Computed values

Compound	Space group	System	Functional	Result	experiment
YBiCo₂Se₅	#6	-	r²SCAN+rVV10	computed energy band gap 0.62 eV	-
ZnGaAlO₄	#74	-	r²SCAN	formation energy per atom -2.45 eV atom⁻¹	-
Pt₄CuSb₃	#166	-	r²SCAN+rVV10	V/N 18.8 Å3/atom	-
Mn₃S₄	#12	-	r²SCAN+rVV10	V/N 20.0 Å3/atom	-
Ni4SeS3	P-6m2	(11-22) surface	r²SCAN	E_surf 0.96 J m⁻²	-
barium orthoborate	#167	-	r²SCAN	high-frequency dielectric constant 3.11; minimum optical phonon frequency at q = 0 14 cm⁻¹; maximum phonon frequency ω_max at Γ (with NAC) 1292 cm⁻¹	-
Ge2NbO6	P-1	-	r²SCAN	formation energy per atom -2.13 eV atom⁻¹	-
CoSe	P42/mnm	-	r²SCAN+rVV10	net magnetic moment μ 0.00 Bohr magnetons per atom	-
Rh₂Pd₂CdZn₃	#123	-	r²SCAN	V/N 14.3 Å3/atom	-
HgGeSb₂	#122	-	r²SCAN	B_0 47 GPa	-
Sc₄SiS₃	#139	-	r²SCAN	formation energy per atom -1.82 eV atom⁻¹	-
copper ferrite	#62	-	r²SCAN+U	net magnetic moment μ 0.00 Bohr magnetons per atom	CuFe2O4 (inverse spinel, Fd-3m): saturation moment per atom 0.186 μB
magnesium iron hydride	#225	-	r²SCAN	volumetric mass density 2.85 g cm⁻³; energy relative to the most stable decomposition products -132 meV atom⁻¹; cohesive energy per atom 2.78 eV atom⁻¹	density 2.72 g/cm³
Zr₂AgSi	#140	-	r²SCAN	V/N 19.2 Å3/atom	-
sodium cuprate(III)	#166	-	r²SCAN+U	V/N 10.0 Å3/atom	NaCuO2 (C2/m): volume 11.44 Å³/atom (diffraction)
Ti₁₅CrC₈	#160	-	PBEsol	net magnetic moment μ 0.00 Bohr magnetons per atom	-
ordered Sb₂Se₂.₅S₀.₅	#11	-	r²SCAN+rVV10	V/N 27.5 Å3/atom	-
cubic iron disulfide	-	ISPIN = 1	r²SCAN+rVV10	formation energy per atom -0.56 eV atom⁻¹	FeS2 (pyrite, Pa-3): formation enthalpy -0.6156 eV/atom (298 K)
bismuth oxide	#206	-	r²SCAN+rVV10	volumetric mass density 9.11 g cm⁻³; cohesive energy per atom 3.95 eV atom⁻¹	Bi2O3 (P21/c): cohesive energy 3.61 eV per atom (heats of formation); Bi2O3 (monoclinic, P21/c): density 9200 kg/m³
α-La₂WO₆	-	-	HSE06	net magnetic moment μ 0.00 Bohr magnetons per atom	-
MnCrO₂	#122	-	r²SCAN+U	V/N 12.0 Å3/atom	-
La₈Rh₁₃C₆	#1	-	PET-OMat, harmonic, on a structure that the potential relaxed and DFT didn't	minimum optical mode frequency at Γ from a machine-learning force field (MLFF, imaginary modes negative) 34 cm⁻¹; ω_max(Γ) (MLIP, no LO-TO splitting) 1375 cm⁻¹; lowest phonon frequency at cell-doubling wavevectors from a machine-learning potential (negative if imaginary) 18 cm⁻¹; wavenumber of the largest imaginary mode from a machine-learned force field (written as negative, 0 if absent) 0 cm⁻¹; MLIP maximum phonon frequency 1379 cm⁻¹; average phonon frequency from a machine-learning interatomic potential 211 cm⁻¹	-
MgGaAlSnAs₄	#7	-	r²SCAN+rVV10	net magnetic moment μ 0.00 Bohr magnetons per atom	-
RuSb₂O₆	#136	double counting: following, bands: r2scan, kelvin: 600	r²SCAN+DMFT at 600 K	magnetic-ion share of the DMFT DOS at the gap edge where that share is smaller (0 if gapless or if a wide band sets the gap) 0.00 %	-